Computed values

## monoclinic Ge4 S1 Se3 (Cm)
LDA results
hole mass (harmonic mean over directions): 1.347 m_e

## Sc2 Se2 Te1, two-dimensional crystal
PBEsol results
remark: without LO-TO splitting
highest zone-center phonon: 277 cm-1

## rhombohedral Pb1 Si1 Sn2 (R3m)
LDA results
density of states within about 0.2 eV of the Fermi level: 0.161 states/eV per atom
mean Fermi velocity: 6.151 10⁵ m/s

## 4H-Ge (P63/mmc)
GFN1-xTB (tight binding) results
volume: 24.4 Å³/atom
expt.: Ge (Fd-3m): volume = 22.63 Å³/atom (diffraction)

## Fe2PtPdNi8 (Pm)
EAM (force field) results
lowest optical phonon at the zone centre (negative if imaginary): 65.99 cm⁻¹

## C15 CaAl2 (Fd-3m)
WC results
density of states within about 0.2 eV of the Fermi level: 0.454 states/eV per atom

## Zn6CN2Te (Pmn21), +2.4% biaxial strain in the (100) plane
PBE results
volume: 20.3 Å³/atom

## HfGeO4 (P21/c)
MACE-MPA-0 (machine-learned potential) results
bulk modulus: 185 GPa
expt.: HfGeO4 (I41/a): bulk modulus = 242 GPa

## orthorhombic H2 Li1 N1 (Pccn)
vdW-DF-C09 results
energy relative to the I-4 structure: 15.98 meV/atom

## cubic Sb (Im-3m)
PBE+D3(BJ) results
volume: 25.8 Å³/atom
expt.: Sb (R-3m): volume = 29.96 Å³/atom (4 K, diffraction)

## orthorhombic Co1 Pd1 (Cmmm)
PW91 results
magnetic moment: 1.08 μB/atom
expt.: Co1 Pd1 (alloy, Fm-3m): saturation moment per atom = 1.165 μB (magnetic induction)

## monoclinic Co1 Ni2 Pt1 Si4 (Pm)
PBEsol results
remark: doubtful: it includes the strain energy of another functional's geometry
formation energy: -0.63 eV/atom

## trigonal La1 Lu1 O3 (P3m1), pressurized to 8 GPa
PBE results
static dielectric constant: 19.3
expt.: La1 Lu1 O3 (perovskite, Pnma) at ambient pressure: static permittivity = 22 (single crystal)

## hexagonal Al1 C2 Cr4 Sn1 (P-6m2), (0001) biaxial strain, ε = -2.4%
revTPSS results
magnetic moment: 0.09 μB/atom

## cubic Hg1 P4 Pb3 Ta1 (P-43m), pressurized to 8 GPa
PBE results
volume: 26.1 Å³/atom

## cubic O4 Si1 Zr1 (F-43m)
GW (G₀W₀@PBE) results
calculated smallest direct gap: 6.861 eV

## IrNiGeSi (Pmc21), +1.2% uniaxial strain along [001]
r2SCAN results
density of states within about 0.2 eV of the Fermi level: 0.321 states/eV per atom
uniaxial stress, positive in tension: 2.554 GPa

## triclinic Nb2 O8 Sc1 Y1 (P1), uniaxially strained by -1.5% along [010], zero transverse strain
PBE results
calculated band gap: 2.81 eV

## Na5NiSN2 (P4/mmm)
LDA results
remark: doubtful: it includes the strain energy of another functional's geometry
formation energy: -0.34 eV/atom

## ScNbB2 (Pmc21)
r2SCAN results
density of states within about 0.4 eV of the Fermi level: 0.478 states/eV per atom

## cubic Ba2 O6 Ti1 Zr1 (Fm-3m), (001) biaxial strain, ε = +4.5%
PBE results
volume: 14.9 Å³/atom

## Pb2ScVO6 (Amm2)
LDA+U results
volume: 12.9 Å³/atom

## orthorhombic Co2 Mn1 P2 W1 (Pmn2_1), (100) biaxial strain, ε = +1%
PBEsol results
lattice constant a: 3.498 Å
lattice constant b: 5.857 Å
lattice constant c: 6.731 Å
density: 10.08 g/cm³
mean distance to the nearest neighbour: 2.277 Å
shortest distance from Co to its first shell of neighbours: 2.190 Å

## rhombohedral Sb2 Se1 Te2 (R3m), ε_[11-20] = +2%, uniaxial
vdW-DF-cx results
remark: doubtful: the gap is so narrow that the bands may be crossed or inverted
calculated smallest direct gap: 0.156 eV
expt.: unstrained Sb2 Se1 Te2 (alloy, R-3m): band gap = 0.42 eV (98 K, FTIR)